Computed values

DFT-LDA gives the hafnium tantalum carbide HfTaC2 [R-3m] a lattice constant a of 3.175 Å and a lattice constant c of 15.61 Å.
DFT (PBE) gives the (10-10) NiAs-type MoN surface [P6_3/mmc] (5.0 Å film) (remark: doubtful: it includes the strain energy of another functional's geometry) a surface energy of 0.6 J/m².
DFT (PBEsol) predicts that a neutral copper interstitial in indium gallium aluminum arsenide InGa2Al3As6 [Pm] (24-atom cell) has a largest shift of a host atom of 0.184 Å.
DFT (PBEsol) predicts that lacunar spinel GaMo4S8 [F-43m] (remark: doubtful) has a density of states within about 0.4 eV of the Fermi level of 0.368 states/eV per atom and a spin polarisation near the Fermi level of -13.37 %.
Experiment gives YTiO3 (orthorhombic perovskite (GdFeO3 type), Pnma) a bulk modulus of 163 GPa (295 K, synchrotron powder XRD in diamond-anvil cell). SevenNet-l3i5 (machine-learned potential) predicts that the yttrium titanium oxide YTiO3 [R3c] has a bulk modulus of 141 GPa.
DFT-LDA predicts that a neutral Se vacancy (site 3 of 3) in Hf2Se3Te [P3m1] (24-atom cell) has a density of states within about 0.4 eV of the Fermi level of 0.381 states/eV per atom.
Experiment gives undoped LaAlO3 (phase not stated) a band gap of 5.8 eV. DFT (PBEsol) predicts that magnesium substituting for aluminum (site 2 of 2) in lanthanum aluminum oxide LaAlO3 [Cmcm] (1 in 6) has a calculated widest gap near the Fermi level of 4.237 eV and a calculated gap between filled and empty levels of 0.000 eV.
DFT-LDA predicts that a 2D sheet of gallium telluride GaTe (under +2.4% of biaxial strain in its plane) has an electron affinity of 4.3 eV.
DFT-LDA gives a (11-20) slab of titanium tantalum carbide TiTa3C3 [R3m] (4.6 Å film) a mean distance to the nearest neighbour of 2.038 Å, a distance between the film's outermost nuclei of 3.057 Å and a shortest distance between two atoms of 1.989 Å.
DFT (PBEsol) gives boron substituting for carbon in Nb2CP MAX phase (1 in 8) a density of states within about 0.4 eV of the Fermi level of 0.327 states/eV per atom.
PBE+D3 predicts that the (11-20) surface of Zn4S3Se [P3m1] (3.8 Å film) has an electron affinity of 3.0 eV.
HSE06 hybrid DFT predicts that the (010) GeSc2SeTe3 surface [Imm2] (11.6 Å film) has an electron affinity of 3.9 eV.
DFT (PBEsol) predicts that HfWN2 [P-6m2] has a lattice constant a of 2.920 Å, a lattice constant c of 5.845 Å, a density of 15.02 g/cm³, a mean distance to the nearest neighbour of 2.191 Å and a shortest distance between two atoms of 2.148 Å.
DFT (PBE) predicts that a neutral tellurium vacancy defect in PtSeTe [P3m1] (27-atom cell) has a density of states within about 0.4 eV of the Fermi level of 0.392 states/eV per atom.
Experiment gives CoSi (P213) a work function of 4.87 eV (polycrystal). WC gives the (001) B20 CoSi surface [P2_13] (11.0 Å film) a work function of 4.4 eV.
DFT (PBE) predicts that the (100) LaGeSi surface [I-4m2] (8.6 Å film) has a surface energy of 0.9 J/m².
DFT (PBEsol) predicts that Al4BAs4Sb [Cm] has a formation energy of -0.2 eV per atom.
r2SCAN meta-GGA predicts that a neutral hydrogen interstitial in hafnium titanium oxide Hf3TiO8 [I-42m] (24-atom cell, from the pure elements) (remark: doubtful: it includes the strain energy of another functional's geometry) has a formation energy of 2.2 eV.
As measured, ZrGeO4 (I41/a) has a volume of 10.41 Å³/atom (diffraction). DFT (PBE) gives ZrGeO4 [Cmmm] a volume of 11 Å³ per atom.
PET-OMat-S+D3(BJ) (machine-learned potential) gives a neutral Al-on-As antisite (site 3 of 4) in In2Al3As4Sb [Cm] (30-atom cell, from the pure elements) a formation energy of 2.5 eV.
DFT (PBE) predicts that the (11-20) LaLi3CSe surface [P3m1] (8.1 Å film) has a calculated smallest direct gap of 1.149 eV.
SCAN gives a (001) slab of Ca2Ag7 intermetallic [Cmcm] (7.1 Å film) a work function of 4.1 eV.
DFT (PBEsol) gives the (111) Ag surface [Fm-3m] (4.7 Å film) (remark: doubtful) a density of states within about 0.2 eV of the Fermi level of 0.303 states/eV per atom.
DFT (PBEsol) predicts that the (010) NbTaAsP surface [Pc] (9.6 Å film) has a work function of 4.2 eV.
revPBE predicts that Sn2GeSi [Cm] has a formation energy of 0.3 eV per atom.
When ZrO2 (phase not stated) is measured, the electron affinity is 2.5 eV. DFT-LDA gives the (100) t-ZrO2 surface (7.1 Å film) an electron affinity of 2.7 eV.
DFT-LDA predicts that a neutral sulfur vacancy defect (site 2 of 3) in ZrHfS3Se [P3m1] (24-atom cell) (remark: doubtful: the moment doesn't fit the electron count, so bands are partly filled on this k-mesh) has a net spin moment of the cell of 0.662 μB and a largest spin moment on one atom of 0.157 μB.
MACE-MPA-0 (machine-learned potential) predicts that a neutral chromium vacancy defect in CrCS [Pmn2_1] (24-atom cell, from the pure elements) (remark: doubtful: it relaxed to a cell whose proportions differ from the given one's by over 8%) has a formation energy of 2.5 eV.
DFT (PBEsol) gives Sn2Pb2SSe2Te [Pmmm] a mean distance from Sn to its 6 nearest neighbours of 3.034 Å.
rSCAN gives the (0001) surface of hexagonal-diamond Ge [P63/mmc] (6.6 Å film, hydrogen-capped) an electron affinity of 3.9 eV.
DFT (PBEsol) predicts that a (100) film of Zr3Si2 (about 11 Å thick, with As for the outermost Si) has a work function of 3.8 eV.
WC gives a (010) slab of gallium aluminum nitride Ga3AlN4 [Cm] (6.4 Å film) (remark: doubtful: it includes the strain energy of another functional's geometry) a surface energy of 2.0 J/m².